Simulation summary

Within GW (G0W0 from r2SCAN), CaMg2As2 in P-3m1 is found to have a calculated E_g of 2.5 eV.
CsLaHg2Zn2 in P-3m1 was studied in r²SCAN, where its magnetic moment per atom equals 0.0 Bohr magnetons per atom.
CeThPoO6 in Cm was studied in HSE06, where its calculated E_g equals 3.0 eV.
Within r2SCAN+rVV10, BiAlB2S6 in P1 is found to have a calculated E_g of 2.1 eV.
Within HSE06, of the electrons alone, at long wavelengths, rutile titanium dioxide in P4_2/mnm is found to have a real part of the refractive index of 2.453 and a linear birefringence of 0.215. Experiment gives TiO2 (P42/mnm) a refractive index of 2.7 (rutile, in air) and a size of the birefringence of 0.287 (rutile, at 589 nm).
Within DD-r2SCANH with spin-orbit coupling, barium thiocyanate (Ba(SCN)2) in C2/c is found to have a minimum direct energy gap less the fundamental gap with the dielectric-dependent hybrid DD-r²SCANH of 0.02 eV.
cotunnite-type calcium hydride in Pnma was studied in r2SCAN+rVV10, where its magnetic moment per atom equals 0.0 Bohr magnetons per atom.
Within HSE06, K2TiO2F2 in Fmm2 is found to have a calculated E_g of 3.7 eV.
K4HfTe3Br2 in Cmcm was studied in a learned potential, on a structure that the potential relaxed and DFT didn't, where its MLIP-relaxed volume (no DFT relaxation) equals 34.59 Å^3/atom, its formation energy from a machine-learning potential on its own relaxed structure without DFT relaxation equals -1.464 eV per atom and its energy relative to competing phases from a machine-learning potential, on a geometry optimized with the potential but not with DFT equals 31 meV atom⁻¹.
sodium lutetium fluoride (NaLuF4) in P2_1/c was studied in r²SCAN, where its electronic contribution to the dielectric constant equals 2.01, its lowest zone-center optical phonon frequency equals 48 cm⁻¹ and its maximum phonon frequency ω_max at Γ (with NAC) equals 540 cm⁻¹.
Within r2SCAN+rVV10, CsLi2BaCl5 in P4/mmm is found to have a magnetic moment per atom of 0.0 Bohr magnetons per atom.
Within r²SCAN, CaAl2 in Imma is found to have a magnetic moment per atom of 0.0 Bohr magnetons per atom.
Li2Sn5 in P4/mbm (compare: mixture) was studied in PBEsol, where its V_0 (PBEsol) equals 22.96 Å^3/atom and its E_form at the PBEsol level equals -0.222 eV per atom. Experiment gives it a volume of 23.56 Å³/atom (diffraction).
LuHfW3Re in R3m was studied in PBEsol with the coupling to phonons, where its Sommerfeld coefficient equals 7.61 mJ/(mol K²).
Within HSE06, Ba(N3)I in P2_1/m is found to have a calculated E_g of 4.1 eV.
lithium tetrachloroaluminate (LiAlCl4) in I-4 was studied in r2SCAN+rVV10 (remark: without LO-TO splitting), where its highest-frequency Γ mode without LO–TO splitting equals 483 cm⁻¹. In experiments on LiAlCl4 (orthorhombic oP12, defect wurtz-stannite type, Pmn21), the highest zone-centre phonon is 523 cm⁻¹ (powder, FT-Raman).